DFT results

MACE-MPA-0 (machine-learned potential) run on Zr2MnCoSe2 (R3m), -2% biaxial strain in the (0001) plane finished: volume per atom = 16.9 A^3/atom
PET-MAD-S 1.6 (machine-learned potential) run on ordered Mg0.75Zn0.25O (Pm-3m), [111] axis strained uniaxially by -1.2% finished: volume per atom = 9.3 A^3/atom
LDA run on 2H-silicon finished: volume per atom = 19.9 A^3/atom; vs experiment: Si (Fd-3m): volume 20.02 Å³/atom (diffraction)
PBE run on rock-salt yttrium monoselenide (Fm-3m), biaxially strained by -1% in the (001) plane finished: volume per atom = 23.6 A^3/atom; vs experiment: unstrained YSe (Fm-3m): volume 23.76 Å³/atom (diffraction)
PET-MAD-S 1.6+D3(BJ) (machine-learned potential) run on ordered InP0.8As0.2 (I-4m2), biaxially strained by -1.5% in the (001) plane finished: volume per atom = 25.5 A^3/atom
PBEsol run on Na3SbS3 (R3c), at 2 GPa finished: volume per atom = 20.9 A^3/atom
PET-MAD-S 1.6 (machine-learned potential) run on CdZn3S3Se (Amm2) finished: volume per atom = 21.7 A^3/atom
LDA run on Ru3OsB8 (Amm2) finished: volume per atom = 8.7 A^3/atom
r2SCAN run on In4PAs2Sb (Cm) finished: volume per atom = 29.4 A^3/atom
PBE+D3(BJ) run on TiPb9O11 (P4), biaxially strained by -1.5% in the (001) plane finished: volume per atom = 18.6 A^3/atom
MACE-MPA-0+D3(BJ) (machine-learned potential) run on ordered Bi2S1.5Te1.5 (R3m) finished: volume per atom = 29.6 A^3/atom
PET-OMat-S (machine-learned potential) run on Cu3AsSe4 (I-42m), [001] axis strained uniaxially by -0.75% finished: volume per atom = 22.0 A^3/atom
revPBE+D3(BJ) run on ZnPb3O4 (P4mm), -0.5% uniaxial strain along [100] finished: volume per atom = 18.0 A^3/atom
PBE run on ordered In0.5Ga0.5 (Aem2), [001] axis strained uniaxially by -1.2% finished: volume per atom = 25.2 A^3/atom
SevenNet-0 (machine-learned potential) run on Ti2CaPbO6 (P4/mmm), at a pressure of 1.5 GPa finished: volume per atom = 12.0 A^3/atom
LDA run on NbBiC2 (P6_3mc), at a pressure of 0.5 GPa finished: volume per atom = 18.3 A^3/atom
SevenNet-0 (machine-learned potential) run on HfNbO4 (P-4m2) finished: volume per atom = 11.2 A^3/atom
LDA run on zinc-blende Sn0.5Ge0.5 finished: volume per atom = 27.6 A^3/atom
PBE run on InAlO3 (R32), -3.6% biaxial strain in the (10-10) plane finished: volume per atom = 10.5 A^3/atom
r2SCAN+D3(BJ) run on MgLa3 (Pm-3m) finished: volume per atom = 32.9 A^3/atom
r2SCAN run on NbBiLi2O6 (P4/m), at a pressure of 8 GPa finished: volume per atom = 11.4 A^3/atom
PBE run on γ′-AlPt3 finished: volume per atom = 15.1 A^3/atom
r2SCAN run on ordered Sn0.5Ge0.5O2 (P-42_1m) finished: volume per atom = 10.7 A^3/atom
PET-OMat-S (machine-learned potential) run on Ni2Co2SiGe (P-6m2), at a pressure of 6 GPa finished: volume per atom = 10.9 A^3/atom
MACE-MPA-0 (machine-learned potential) run on AlB2-type HfB2 (P6/mmm), +1.6% biaxial strain in the (0001) plane finished: volume per atom = 10.2 A^3/atom; vs experiment: unstrained HfB2 (P6/mmm): volume 9.90 Å³/atom (diffraction)
PBE run on ZrAl2SrO6 (P4/mmm) finished: volume per atom = 10.3 A^3/atom
PET-OMat-S (machine-learned potential) run on SnAuCdLi (F-43m) finished: volume per atom = 19.9 A^3/atom
PBE run on W4MoN5 (P-6m2), -2% biaxial strain in the (0001) plane finished: volume per atom = 10.0 A^3/atom
MACE-MPA-0 (machine-learned potential) run on HfSiC2 (P3m1) finished: volume per atom = 13.3 A^3/atom
SevenNet-0 (machine-learned potential) run on rutile NbO2 (P42/mnm) finished: volume per atom = 12.2 A^3/atom; vs experiment: NbO2 (I41/a): volume 11.68 Å³/atom (diffraction)
PBE run on zinc indium selenide (I-4) finished: volume per atom = 28.1 A^3/atom; vs experiment: volume 26.60 Å³/atom (diffraction)
PBEsol run on Al5W2Ta3 (P4/mmm) finished: volume per atom = 15.9 A^3/atom